DFT results

formula	symmetry	system	functional	remark	result	experiment
tetragonal AlPO₄(112) surface	No. 82	-	r2SCAN	-	surface energy per unit area 1.34 J/m^2	-
HfTaN	P4/nmm	(111) surface	r2SCAN	-	surface energy per unit area 2.50 J/m^2	-
orthorhombic Sb₃O₇F	No. 65	-	r2SCAN+rVV10	-	computed minimum direct band gap 0.94 eV	-
hexagonal Ni₃Cd₂In	No. 191	-	r2SCAN	-	smallest principal value of the phonon-limited resistivity tensor at 300 K 7.40 μΩ cm	-
monoclinic NbCo₂B	No. 14	-	r2SCAN	-	atomic volume 10.8 Å^3/atom	-
hexagonal Ca₃(BO₃)P	No. 194	-	HSE06	-	phonon thermal conductivity in the direction of highest conductivity at 300 K from HSE06 Boltzmann transport calculations 3.37 W/(m·K)	-
rhombohedral FeRh	No. 166	-	r2SCAN	-	modulus of elasticity in shear 102 GPa; E 265 GPa	FeRh (Pm-3m): Young's modulus = 170 GPa (measured Young's modulus)
orthorhombic CeV₂O₅(101) surface	No. 55	-	r2SCAN	-	surface energy per unit area 1.16 J/m^2	-
Ac2ZnO2	I4/mmm	-	r2SCAN	-	density ρ 7.45 g/cm³; signed distance to the hull of all other phases (positive above) 68 meV per atom; energy of cohesion 5.27 eV per atom; total DOS at the Fermi energy 0.43 per eV per atom	-
orthorhombic InAlSeS₂	No. 36	-	r2SCAN	-	E_f -0.96 eV per atom	-
tetragonal Li₂MgHfS₄	No. 119	-	r2SCAN+rVV10	-	total magnetic moment per atom 0.00 μB per atom	-
orthorhombic MgVO₃	No. 63	gap: G0W0, wavelength: 193, period: 100, width: 30, height: 150	Meep, on r2SCAN+U with the gap of VASP's G₀W₀@r2SCAN	-	wire grid polarizer contrast ratio at 193 nm 19.4 dB; TM transmittance of the wire-grid polarizer at 193 nm 33 %	-
ilmenite NaSbO3	R-3	(0001) surface	r2SCAN+rVV10	-	surface energy per unit area 0.47 J/m^2	-
orthorhombic ZnPt₃O₆	No. 65	temperature: 300, mass of: Zn, mass: 1.0	Boltzmann equation in r2SCAN, with Zn's mass set to 1	-	Tr(κ_ph)/3 at T = 300 K from the phonon Boltzmann equation at the r2SCAN level, with one atomic species assigned a different mass 65.70 W/(m·K); lattice thermal conductivity along the most conductive direction at 300 K (BTE, r2SCAN, atomic mass of one element changed) 88.19 W/(m·K); lattice thermal conductivity along the least conductive direction at 300 K (BTE, r2SCAN, one element's atomic mass modified) 47.03 W/(m·K); ratio of maximum to minimum directional lattice thermal conductivity at 300 K from the Boltzmann transport equation with r2SCAN and an altered atomic mass for one element 1.88; isotopically pure average lattice thermal conductivity at 300 K (r2SCAN, BTE, one element's mass changed) 66.71 W/(m·K); mean fractional linewidth ⟨Γ/ω⟩ at T = 300 K from the phonon BTE (r2SCAN, one element assigned a different mass) 0.60 %	-
orthorhombic Ba₂MnS₃	No. 62	-	r2SCAN+rVV10	-	total magnetic moment per atom 0.00 μB per atom	-
cubic Na₂WO₄	No. 227	-	strained cells' stresses (r2SCAN+U)	-	longitudinal elastic modulus (AMSET input) 105 GPa	-
V6O11	P-1	-	r2SCAN, with a core hole	-	site-averaged oxygen 1s XPS binding energy calculated with a core hole 529.45 eV; range of O 1s core-level binding energies across sites 0.75 eV	-
MgGa2GeN4	I-42m	-	the Wannier-Mott model (on r2SCAN's masses and permittivity)	by the Wannier-Mott model	computed exciton binding energy E_b accounted for in the optical band gap 0.08 eV	-
TaCoB2	Pnma	-	r2SCAN	-	modulus of elasticity in shear 194 GPa; E 483 GPa	-
monoclinic Ba₂GeAs₂	No. 14	-	r2SCAN+rVV10	-	modulus of elasticity in shear 24 GPa; E 61 GPa	-
Ge(TeO3)2	P21/c	temperature: 300	PBEsol	-	maximum directional κ_lat at T = 300 K from the phonon BTE with PBEsol force constants 8.40 W/(m·K); directionally averaged isotopically pure lattice thermal conductivity κ_lat at 300 K from the Boltzmann transport equation with the PBEsol functional 5.25 W/(m·K); four-phonon scattering fraction for heat-carrying phonons at 300 K (BTE, PBEsol) 8.0 %; phonon mean free path at 50% cumulative lattice thermal conductivity at 300 K (BTE, PBEsol) 40.8 nm; a-axis lattice thermal conductivity at 300 K (BTE, PBEsol) 8.28 W/(m·K); PBEsol phonon thermal conductivity in the b direction at 300 K from Boltzmann transport theory 3.00 W/(m·K)	-
orthorhombic Ba₄Ti₃O₁₀	No. 42	-	r2SCAN	-	density ρ 5.95 g/cm³; signed distance to the hull of all other phases (positive above) 4 meV per atom; energy of cohesion 6.32 eV per atom	-
LiMg8Au6	R-3	(3-1-21) surface	r2SCAN	-	work function Φ 3.54 eV	-
trigonal NdHfSbO₆	No. 149	temperature: 300, grain: 20, mass of: Hf, mass: 122.0	Boltzmann equation in r2SCAN, with Hf's mass set to 122	-	off-diagonal share of the phonon thermal conductivity at 300 K from r2SCAN Boltzmann transport with one atomic species assigned a different mass 2.67 %; four-phonon scattering fraction for heat-carrying modes at 300 K from the Boltzmann transport equation with r2SCAN and an altered atomic mass for one element 4.1 %; phonon MFP at 50% κ_L accumulation at 300 K from the r2SCAN BTE with the atomic mass of one element modified 34.0 nm; κ_L along a at 300 K (BTE, r2SCAN, one element's mass modified) 7.99 W/(m·K); b-axis lattice thermal conductivity at 300 K (BTE, r2SCAN) with the atomic mass of one element changed 7.99 W/(m·K); c-axis lattice thermal conductivity at 300 K from the Boltzmann transport equation in r2SCAN with the atomic mass of one element altered 5.91 W/(m·K)	-
tetragonal CrOF₃	No. 76	-	r2SCAN+U	-	total magnetic moment per atom 0.20 μB per atom	-
Mn3Fe	Pmmm	-	r2SCAN	-	incompressibility 83 GPa	-
InSbTe3	R3m	-	r2SCAN+rVV10, harmonic	-	r2SCAN frequency of the softest cell-doubling mode (imaginary shown as negative) 16 cm⁻¹; highest Γ-point phonon frequency without LO-TO splitting (r2SCAN) 169 cm⁻¹; lowest Γ-point optical phonon frequency (r2SCAN, negative if imaginary) 37 cm⁻¹; average phonon frequency (r2SCAN) 91 cm⁻¹; r2SCAN zero-point vibrational energy 16.9 meV per atom; r2SCAN first phonon gap ω_top/ω_bottom (no gap = 1) 1	-
orthorhombic BaW₂O₆(111) surface	No. 63	-	r2SCAN	-	work function Φ 4.43 eV	-
breyite (CaSiO₃)	-	-	r2SCAN	-	density ρ 3.08 g/cm³; signed distance to the hull of all other phases (positive above) 14 meV per atom; energy of cohesion 6.30 eV per atom	density = 2.905 g/cm³ (wollastonite, triclinic)
monoclinic Sc₃Se₂S₂(311̄) surface	No. 12	-	r2SCAN+rVV10	-	work function Φ 3.69 eV	-
Ti3Bi2	P4/nmm	-	r2SCAN	-	E_f -0.06 eV per atom	-
orthorhombic perovskite SrHfO₃	No. 62	-	Boltzmann equation in the hybrid HSE06	-	off-diagonal share of the phonon thermal conductivity at 300 K calculated with HSE06 11.97 %; highest-to-lowest directional ratio of lattice thermal conductivity κ_l at 300 K obtained by solving the BTE with HSE06 1.04; lowest principal lattice thermal conductivity (LTC) at 300 K from an HSE06 phonon BTE calculation 4.33 W/(m·K); mean fractional phonon linewidth ⟨Γ/ω⟩ at T = 300 K from HSE06 2.8 %; direction-averaged lattice thermal conductivity κ_lat at 300 K from the HSE06 phonon BTE 4.42 W/(m·K)	thermal conductivity = 5.2 W/(m K) (orthorhombic perovskite, polycrystal, 298 K, corrected to full density)